Calculated properties

At the PBEsol level, PdNi₃Si₂ in P3̄m1, No. 164 (at 6 GPa) shows a volume of 11.2 Å³/atom. Experiment gives Mn3NiN (Pm-3m) a volume of 11.74 Å³/atom (diffraction). According to PBE, Mn₃NiN in Pm3̄m, No. 221 (remark: doubtful) has a volume of 11.3 Å³/atom. At the PBEsol+SOC level, L12 ScAl₃ shows a density of states within about 0.2 eV of the Fermi level of 0.316 states/eV per atom. At the GLLB-SC level, MgZnSSe in P3m1 shows an electron effective mass of 0.21 m_e. At the PET-OMat-S (machine-learned potential) level, RbCuVN2 in P-4m2 shows a volume of 16.4 Å³/atom. At the mBJ level, ordered W₀.₅Mo₀.₅O₃ in Pmm2, No. 25 (+2% biaxial strain in the (010) plane) shows a computed band gap of 0.96 eV. At the RPBE+D3(BJ) level, Sn₃S₂Se₄ in R3, No. 146 (at 2 GPa) shows a computed band gap of 0.37 eV. As measured, ScAlO3 (Pnma) at ambient pressure has a volume of 9.30 Å³/atom (293 K, diffraction). According to r2SCAN, ScAlO₃ in C2/c, No. 15 (at 8 GPa) has a volume of 9.1 Å³/atom. At the MACE-MPA-0 (machine-learned potential) level, CdInAlO₄ in Imma, No. 74 (+1.5% biaxial strain in the (001) plane) shows a volume of 12.7 Å³/atom. According to PET-MAD-S 1.6 (machine-learned potential), ordered Al₀.₅In₀.₅GaO₃ in P3̄m1, No. 164 (+1% biaxial strain in the (0001) plane, other dimensions held) has an energy relative to the unstrained cell of 3.371 meV/atom and a mean in-plane stress, positive in tension of 4.938 GPa. When CoFe (Pm-3m) is measured, the volume is 11.66 Å³/atom (diffraction). According to optB86b-vdW, CoFe in Pm3̄m, No. 221 (remark: doubtful) has a volume of 10.3 Å³/atom. According to GLLB-SC, Mg2SSe in P3m1 has a hole mass (harmonic mean over directions) of 0.921 m_e. At the PBE+D3 level, Ca₅ZnO₆ in P6̄m2, No. 187 (+3% biaxial strain in the (0001) plane, other dimensions held) shows an electron effective mass of 0.46 m_e. According to AM05, YAu₂Tl in Fm3̄m, No. 225 has a lowest optical phonon at the zone centre (negative if imaginary) of 81.76 cm⁻¹. At the r2SCAN level, FeNi2Ge in P4/mmm (+2% biaxial strain in the (001) plane) (remark: not the ground state; doubtful) shows a volume of 11.8 Å³/atom. According to PBE+SOC, a 2D form of ordered GaSe₀.₅S₀.₅ (+3% biaxial strain in its plane) has an electron effective mass of 0.18 m_e. At the GFN1-xTB (tight binding) level, InAl₂PAs₂ in Imm2, No. 44 (+2.4% biaxial strain in the (010) plane) shows an energy relative to the unstrained cell of 9.033 meV/atom and a mean in-plane stress, positive in tension of 2.593 GPa. In experiments on K2PtC2 (P-3m1), a = 5.123 Å (298 K, neutron powder diffraction). At the PBE level, K2PtC2 in P-3m1 shows a density of 4.013 g/cm³, a mean distance to the nearest neighbour of 2.129 Å, a lattice constant a of 5.216 Å, a lattice constant c of 5.221 Å and a mean distance from the K site to its 9 nearest neighbours of 3.304 Å. At the PBE+rVV10L level, TaAl in P4/mmm, No. 123 shows a volume of 16.7 Å³/atom. According to PBE, a 2D form of VSnS₄ (-2% uniaxial strain in its plane, at right angles to a shortest lattice vector) has a magnetic moment of 0.12 μB/atom. According to PBE, orthorhombic MgSiN₂ in Pna2₁, No. 33 (-2% uniaxial strain along [100]) has a longest distance from N to its first shell of neighbours of 1.762 Å and a mean transverse strain of 0.520 %. At the r2SCAN+rVV10 level, Ca₂BiNbO₆ in Pmm2, No. 25 (remark: doubtful) shows an electron effective mass of 2.35 m_e. At the PBEsol level, ScAuP in P6̄2m, No. 189 shows a volume of 16.8 Å³/atom. According to SevenNet-0 (machine-learned potential), K4HI3 in P4/mmm (on the lattice of K4HBr3) has an elastic constant C44 of 3.95 GPa.